First-principles data

Sc6Ge2Te3Se [C2/m] | DFT-r2SCAN | G 48.0 GPa | E-modulus 118 GPa | Poisson's coefficient ν 0.23 | mass density 5.24 g/cm3 | K 73.9 GPa | universal elastic anisotropy index 0.45
Cu2S [#62] | DFT-r2SCAN | G 21.1 GPa | E-modulus 57.2 GPa | Poisson's coefficient ν 0.36 | mass density 5.82 g/cm3 | K 58.1 GPa | universal elastic anisotropy index 2.9 [measured: Cu2S (chalcocite, P21/c): density = 5.785 g/cm³]
Hf2CuAu [#99] | DFT-r2SCAN | G 60.4 GPa | E-modulus 159 GPa | Poisson's coefficient ν 0.32 | mass density 14.2 g/cm3 | K 144 GPa | universal elastic anisotropy index 0.46
ScNi2Si2 [P4/nmm] | DFT-r2SCAN | G 64.3 GPa | E-modulus 170 GPa | Poisson's coefficient ν 0.32 | mass density 5.34 g/cm3 | K 160 GPa | universal elastic anisotropy index 0.52
Sc2PdCuGa4 [#38] | DFT-r2SCAN | G 64.9 GPa | E-modulus 163 GPa | Poisson's coefficient ν 0.26 | mass density 6.86 g/cm3 | K 113 GPa | universal elastic anisotropy index 0.48
BaGe4O9 [#150] | DFT-r2SCAN | G 49.1 GPa | E-modulus 126 GPa | Poisson's coefficient ν 0.29 | mass density 5.10 g/cm3 | K 98.8 GPa | universal elastic anisotropy index 0.08 [measured: BaGe4O9 (hexagonal): density = 5.09 g/cm³]
BaV2O6 [P21/c] | DFT-r2SCAN | G 38.8 GPa | E-modulus 98.6 GPa | Poisson's coefficient ν 0.27 | mass density 4.64 g/cm3 | K 63.3 GPa | universal elastic anisotropy index 2.4 [measured: BaV2O6 (C222): bulk modulus = 50 GPa (powder X-ray diffraction in a diamond anvil cell below 4 GPa)]
MgAu3 [#63] | DFT-r2SCAN | G 34.1 GPa | E-modulus 93.8 GPa | Poisson's coefficient ν 0.38 | mass density 14.8 g/cm3 | K 127 GPa | universal elastic anisotropy index 0.21